Computed values

Formula, Symmetry, Method, Remark, ω_max(Γ) [cm⁻¹], experimental value
Zr2MgN2I4, C2/m, r2SCAN+rVV10, without LO-TO splitting, 624, -
Bi2SnPo2Te2, R-3m, r2SCAN+rVV10, without LO-TO splitting, 130, -
ZrLiKF6, F-43m, DFT-r2SCAN, without LO-TO splitting, 600, -
CuI, P-3m1, r2SCAN+rVV10, without LO-TO splitting, 169, "CuI (zinc blende (gamma), F-43m): highest zone-centre phonon 133.3 cm⁻¹ (single crystal, 10 K, first-order Raman scattering)"
Sb2S3, Pnma, r2SCAN+rVV10, without LO-TO splitting, 350, -
CdSO4, Cmcm, r2SCAN+D4, without LO-TO splitting, 1237, -
CuBi2KS4, C2/m, r2SCAN+rVV10, without LO-TO splitting, 370, -
ZrURb2O6, Fm-3m, DFT (LDA), without LO-TO splitting, 821, -
HF, Cmc21, DFT-r2SCAN, without LO-TO splitting, 3202, -
K2TiB2O6, R-3m, DFT-HSE06, without LO-TO splitting, 1206, -
MgNaCl3, R3c, r2SCAN+rVV10, without LO-TO splitting, 288, -
NaB2F7, C2/c, r2SCAN+rVV10, without LO-TO splitting, 1224, -